DFT results

In the lab, ZnSe (F-43m) shows a band gap of 2.8 eV (0 K). We ran PBE+D3 on zincblende ZnSe and found that its computed electronic band gap is 1.31 eV.
Experiment gives ErFeO3 (Pnma) an ordered moment of 4.6 μB (for Fe, 43 K). When ErFeO₃ in Pnma is calculated with HSE06+D3 (remark: 4f moments left out), the Fe spin moment is 3.96 μ_B.
In experiments on HoN (Fm-3m), a = 4.87 Å (powder). When HoN in Fm-3m is calculated with r2SCAN+D3, the length of lattice vector a is 4.835 Å.
Measurements on ErBiW2O9 (Pnma) find a = 32.112, b = 5.64, c = 3.958 Å (293 K, diffraction, on the paper's own axes). When ErBiW₂O₉ in Pnma is calculated with PBEsol, the length of lattice vector a is 31.941 Å and the unit-cell edge length b is 5.624 Å.